HSE06 hybrid DFT run on L12 TaCo3 (space group Pm-3m) finished: volume = 12 Å³ per atom [lab value: volume 12.36 Å³/atom (diffraction)]
HSE06 hybrid DFT run on Ti3NiPd2Ge3 (space group Amm2), +3% uniaxial strain along [100] finished: volume = 15 Å³ per atom
DFT (PBEsol) run on CuAu4Ni (space group No. 123) finished: volume = 15 Å³ per atom
PET-OMAD-S (machine-learned potential) run on Zn3Cd2S2Se3 (space group No. 160), -2% biaxial strain in the (11-20) plane finished: volume = 23 Å³ per atom
HSE06 hybrid DFT run on Mn3Co4Ge (space group I4/mmm), -0.8% biaxial strain in the (100) plane (remark: doubtful) finished: volume = 13 Å³ per atom
PET-OMat-S (machine-learned potential) run on Mo6W3Nb (space group No. 38) finished: volume = 16 Å³ per atom
r2SCAN meta-GGA run on RbFeF6 (space group R-3m) finished: volume = 15 Å³ per atom
PET-OMat-S (machine-learned potential) run on ordered Y2Se1.5S1.5 (space group No. 26) finished: volume = 23 Å³ per atom
N12 run on HgNa2Se2 (space group No. 139) finished: volume = 30 Å³ per atom
r2SCAN+rVV10+SOC run on ordered Sr0.5Ca0.5F2 (space group No. 141) finished: volume = 15 Å³ per atom
rev-vdW-DF2 run on TiZr2Se6 (space group No. 12) finished: volume = 25 Å³ per atom
r2SCAN+D3(BJ) run on AgKF2 (space group No. 194), -1.5% biaxial strain in the (11-20) plane finished: volume = 16 Å³ per atom
r2SCAN meta-GGA run on Sr2Ga2O5 (space group C2/m) finished: volume = 13 Å³ per atom
HSE06+D3(BJ) run on ordered SnS1.5Te0.5 (space group No. 12) finished: volume = 24 Å³ per atom
DFT (PBEsol) run on ZnGeO3 (zinc metagermanate) (space group No. 38) finished: volume = 14 Å³ per atom
DFT (PBEsol) run on PtS (platinum(II) sulfide) (space group No. 131), at 9 GPa finished: volume = 17 Å³ per atom [lab value: PtS (P42/mmc) at ambient pressure: volume 18.36 Å³/atom (diffraction)]
r2SCAN meta-GGA run on ZrHfPb2O6 (space group No. 1) finished: volume = 14 Å³ per atom
rVV10 run on PtSnHf2Se8 (space group No. 10), +1.2% uniaxial strain along [100] finished: volume = 25 Å³ per atom
HSE06+D3(BJ) run on HfZr2Se3Te3 (space group P3m1), at 3 GPa finished: volume = 24 Å³ per atom
SevenNet-l3i5 (machine-learned potential) run on NaRbCsP (space group No. 186) finished: volume = 37 Å³ per atom
DFT (PBEsol) run on VTaN2 (space group No. 150) finished: volume = 10 Å³ per atom
DFT (PBEsol) run on ZnIrHfMg (space group No. 216) finished: volume = 16 Å³ per atom
HSE03 run on VWC2 (space group No. 174) finished: volume = 10 Å³ per atom
DFT (PBEsol) run on GaAlCa2O5 (space group No. 8) finished: volume = 12 Å³ per atom
HISS run on Cd2La (space group No. 191) finished: volume = 27 Å³ per atom
r2SCAN meta-GGA run on Ni9In2Sb (space group P-3m1) finished: volume = 13 Å³ per atom
PET-MAD-S 1.6 (machine-learned potential) run on Li3OI (space group Pm-3m) finished: volume = 14 Å³ per atom
PET-MAD-S 1.6 (machine-learned potential) run on Ga3AlPBi3 (space group No. 25) finished: volume = 29 Å³ per atom
r2SCAN+D3(BJ)-ATM run on Zr2SSeTe2 (space group No. 156), +0.5% uniaxial strain along [11-20] finished: volume = 28 Å³ per atom
PET-MAD-S 1.6 (machine-learned potential) run on Mg2Cd2SeS3 (space group P1) finished: volume = 24 Å³ per atom
rVV10+U run on InZnTi4C2 (space group No. 187) finished: volume = 15 Å³ per atom
DFT (PBEsol) run on CaCu2GeS2Te2 (space group No. 42) finished: volume = 24 Å³ per atom